DFT-PBE run on Hf3TiN4 [Pm-3m] finished: volume = 11.3 Å³ per atom
DFT-r2SCAN run on ThNi2Ge2 [I4/mmm], -0.75% biaxial strain in the (001) plane finished: lattice constant a = 4.132 Å, lattice constant c = 9.740 Å, density = 9.878 g/cm³, mean distance to the nearest neighbour = 2.528 Å, shortest distance from Th to its first shell of neighbours = 3.193 Å, longest distance from Th to its first shell of neighbours = 3.579 Å; vs observed: unstrained ThNi2Ge2 (I4/mmm): a = 4.161, c = 9.677 Å (X-ray powder diffraction)
PET-OMAD-S (machine-learned potential) run on tetragonal Ti2ZrBa3O9 [#99], biaxially strained by +1.5% in the (001) plane finished: volume = 13.5 Å³ per atom
DFT-PBEsol run on TaZrN2 [P-6], on the lattice of TaVN2 finished: mean distance to the nearest neighbour = 2.000 Å, mean distance from the Zr site to its 6 nearest neighbours = 2.094 Å
HSEsol run on NaF2, 2D sheet finished: theoretical band gap = 0.00 eV
DFT (LDA) run on rhombohedral Al4InSb5 [#160] finished: theoretical band gap = 0.85 eV
DFT-PBEsol run on orthorhombic V3TiO8 [#65] finished: magnetic moment = 0.25 μB per atom
DFT-PBEsol run on cubic WLi2O4 [#227], biaxially strained by +2.4% in the (001) plane finished: lowest optical phonon at the zone centre (negative if imaginary) = 91.72 cm⁻¹, mean electronic relative permittivity = 3.377